ordered Hf₀.₇₅Ti₀.₂₅O₂ (space group I-42m); r2SCAN; theoretical band gap: 3.88 eV
YCeN₂ (space group R-3m); r2SCAN; bulk modulus: 145 GPa
boron nitride (BN) (space group P6₃/mmc); r2SCAN+rVV10; volume: 9.5 Å³/atom; vs measured: volume 9.04 Å³/atom (diffraction)
InKO₂ (space group P6₃/mmc); HSE06; theoretical band gap: 3.72 eV
Pt₃Ta₄Se₆S₈ (space group P-3), (0001)-oriented surface; RPBE; adsorption energy of C by RPBE: 4.43 eV; adsorption energy of CH3 by RPBE: 0.72 eV; adsorption energy of C less that of CH3 by RPBE: 3.71 eV
Al₈Au₃Ni (space group Pm-3m); r2SCAN; energy of formation: -0.49 eV/atom
LaTl₂Cl₅ (space group Pnma); DD-r2SCANH with spin-orbit coupling; excess of the least direct gap over the band gap by DD-r2SCANH: 0.00 eV
YNaCs₂Br₆ (space group P2₁/c); an estimate of Ce³⁺'s light (r2SCAN+U ΔSCF and a learned potential's force constants, scaled to measurement); estimated energy of Ce³⁺'s 5d-4f emission: 3.38 eV
TiTh₂N₃ (space group Immm); r2SCAN; energy of formation: -1.76 eV/atom
K8Sr8BiV7O32 (space group P1); r2SCAN; shear modulus: 30 GPa; Young's modulus: 76 GPa
ZnNi₂Fe (space group I4/mmm); r2SCAN; net moment: 1.03 μB/atom
RhY₃Sb₃ (space group P3m1); r2SCAN; density: 6.39 g/cm³; energy above competing phases: 43 meV/atom; cohesive energy: 4.87 eV/atom; states at Fermi level: 0.34 per eV per atom
Ag2SnF8 (space group C2/m); r2SCAN; elongation of the equilibrium shape: 1.32; flatness of the equilibrium shape: 1.62; share of the equilibrium shape on its main form of face: 40 %; mean surface energy of the equilibrium shape: 0.27 J/m²; formation energy of a 5 nm particle: -1.873 eV per atom
barium orthotellurate (Ba₃TeO₆) (space group R-3); r2SCAN+rVV10; net moment: 0.00 μB/atom
CrGa₃O₆ (space group P-4m2); r2SCAN+U (remark: with most of the surface rearranged); mean surface energy of the equilibrium shape: 0.89 J/m²; share of the equilibrium shape on its main form of face: 53 %; flatness of the equilibrium shape: 1.79; elongation of the equilibrium shape: 1; sphericity of the equilibrium shape: 0.77; formation energy of a 5 nm particle: -2.123 eV per atom
Nb₃Te₂Br₄ (space group P-1); r2SCAN+D4; shear modulus: 17 GPa; Young's modulus: 42 GPa
Zn₂Y₉La₂SrS₁₀ (space group P4/nmm); r2SCAN; density: 4.86 g/cm³; energy above competing phases: 34 meV/atom; cohesive energy: 5.27 eV/atom; states at Fermi level: 0.34 per eV per atom
Zr2N2Te (space group C2/c); r2SCAN; shear modulus: 36 GPa; Young's modulus: 97 GPa
Ta₂MnAg₃Cs₆Te₁₂ (space group Fddd); HSE06; theoretical band gap: 0.57 eV
In5Se (space group C2/m), (20-1) surface; r2SCAN (remark: on the In side of (20−1), next to In); barrier to splitting adsorbed CO2 in r2SCAN: 1.16 eV; barrier to splitting gaseous CO2 in r2SCAN: 1.05 eV; transition-state energy for splitting CO2 in r2SCAN: 1.05 eV
Sr₂O₃ (space group I4₁/amd), (0 0 1)-oriented surface; r2SCAN; ionization energy: 4.25 eV
lithium orthotantalate (Li₃TaO₄) (space group I-43m); HSE06; theoretical least direct gap: 6.04 eV; vs measured: Li3TaO4 (alloy, Fm-3m): smallest direct gap 4.95 eV (diffuse reflectance)
PtMg₃ (space group P6₃cm); r2SCAN; density: 5.92 g/cm³; energy above competing phases: -33 meV/atom; cohesive energy: 3.32 eV/atom; states at Fermi level: 0.46 per eV per atom
BeSiN2 (space group Pmc21), interstitial H; r2SCAN; change of the cell's net moment with one H atom added: 1 μB